Computed values

DFT-PBE predicts that a vanadium-for-molybdenum substitution in Na2MoO4 [I4_1/amd] (1 out of 4) has a substitutional energy of 1.45 eV.
PET-MAD-S 1.6 (machine-learned potential) predicts that a neutral Zr-on-Ti antisite in HfZr2TiN4 [Pmm2] (32-atom cell, from the pure elements) has a defect formation energy of -0.41 eV.
DFT-r2SCAN gives a gallium-for-titanium substitution (site 2 of 2) in HfTi2VO8 [Cmm2] (1 out of 4) a DOS near EF (about ±0.4 eV) of 0.030 states/eV per atom, a spin polarization near the Fermi level of 71.76 %, a total spin magnetic moment of the cell of 1 μ_B and a largest on-site spin moment of 0.784 μ_B.
DFT-PBE gives a Cs2PtC2(11-20) slab [P-3m1] (film thickness 8.6 Å) an ionisation energy of 2.11 eV.
DFT (LDA) gives the (11-20) surface of Al5P4As [R3m] (5.8 Å film) a nearest-neighbor distance averaged over all atoms of 2.340 Å, a geometric slab thickness excluding atomic radii of 4.485 Å and a min. internuclear distance of 2.310 Å.
GFN1-xTB (tight binding) gives Ta substituting for Pb in PbSi3C4 [P3m1] (1 in 4) a calculated widest gap in the density of states around EF of 0.887 eV and a calculated HOMO-LUMO gap of 0.000 eV.
DFT-PBE gives the (111) surface of L12 TaIr3 [Pm-3m] (6.8 Å film) a DOS near EF (about ±0.2 eV) of 0.869 states/eV per atom.
PBE0@PBE gives an ordered Ga0.25Al0.75N(11-20) slab [P3m1] (film thickness 7.8 Å) an ionisation energy of 6.93 eV.
DFT-PBE predicts that a scandium-for-tungsten substitution in a sheet of WTe2 (1 out of 12) (remark: doubtful) has a total spin magnetic moment of the cell of 0.497 μ_B and a largest on-site spin moment of 0.065 μ_B.
DFT-PBEsol predicts that an ordered In0.5Al0.5N(11-20) slab [R3m] (film thickness 6.6 Å) has an ionisation energy of 5.35 eV.
r2SCAN+rVV10 gives a cobalt substitutional in face-centered cubic Au (1 out of 27) a substitutional energy of 1.16 eV.
vdW-DF gives the neutral tantalum vacancy (site 4 of 4) in TaSSe [P3m1] (36-atom supercell) a DOS near EF (about ±0.4 eV) of 0.567 states/eV per atom.
DFT-PBE gives a manganese-for-cobalt substitution in Heusler FeCo2Ge (1 out of 16) a lattice constant a of 5.736 Å, an avg. dopant–NN distance (8 neighbors) of 2.475 Å and a relative change in mean atomic volume of -0.103 %.
DFT (LDA) predicts that a HfSiO4(010) slab [Cmmm] (film thickness 12.9 Å) has an E_surf of 1.54 J/m^2.
DFT-PBE predicts that ZrTaMoWSi8 [P2] has a DOS near EF (about ±0.4 eV) of 0.349 states/eV per atom.
DFT-r2SCAN predicts that an ordered Sc0.5Ga0.5N(11-20) slab [P3m1] (film thickness 5.0 Å) has an E_surf of 1.61 J/m^2.
Experiment gives bulk KCl (Fm-3m) a band gap of 8.5 eV. DFT-PBE predicts that a B2 KCl(110) slab (film thickness 8.1 Å) has a calculated energy gap of 4.13 eV.
rev-vdW-DF2 gives a neutral W-on-Te antisite (site 2 of 3) in WMoSeTe3 [P3m1] (24-atom cell) an average nearest-neighbor outward relaxation at the defect site of -0.178 Å and a greatest distance moved by any host atom of 0.181 Å.
PW91 gives a cadmium-for-indium substitution in Sc2InN3 [P-3m1] (1 out of 6) a calculated widest gap in the density of states around EF of 0.577 eV and a calculated HOMO-LUMO gap of 0.000 eV.
PET-OMAD-S (machine-learned potential) predicts that Nb3CN2 [Amm2] has a ΔEf of -0.94 eV/atom.
DFT (LDA) predicts that O substituting for P (site 1 of 2) in BP [P3m1] (1 in 18) (remark: doubtful: it includes the strain energy of another functional's geometry) has a substitutional energy of -0.47 eV.
MACE-MPA-0 (machine-learned potential) gives PdNiGe2 [P2_1/m] a softest optical mode frequency at q = 0 (negative if unstable) of 81.99 cm-1.
DFT-PBE predicts that a PdNiSi2(010) slab [Pmn2_1] (film thickness 16.1 Å) has an E_surf of 1.67 J/m^2.
DFT-PBE predicts that a cubic BaF2(111) slab [Fm-3m] (film thickness 10.8 Å) has a conduction band minimum below the vacuum level of 1.17 eV.
Experiment gives CdS (F-43m) a band gap of 2.42 eV (sphalerite, 298 K). PBE+D3(BJ) predicts that hawleyite (CdS) has a calculated energy gap of 1.12 eV.
HSE06@PBE gives a HCdOCl(11-20) slab [P6_3mc] (film thickness 3.7 Å) a calculated energy gap of 5.05 eV.
DFT-PBE gives MoSi3C4 [P3m1] a DOS near EF (about ±0.4 eV) of 0.231 states/eV per atom.
MACE-MPA-0+D3(BJ) (machine-learned potential) predicts that YNbO4 [P2_1] has a bulk modulus K of 133 GPa.
DFT-PBEsol gives NiTeSe [P3m1] a volume of 19.3 Å^3/atom.
rSCAN gives a platinum-for-rhodium substitution in YRh2Si2 [I4/mmm] (1 out of 10) a DOS near EF (about ±0.4 eV) of 0.421 states/eV per atom.
rVV10 gives TaVP2 [Imm2] (remark: doubtful) a DOS near EF (about ±0.2 eV) of 0.215 states/eV per atom.
DFT-PBEsol gives ordered Mg0.5Cd0.5Se [R3m] a calculated Eg^dir of 1.223 eV.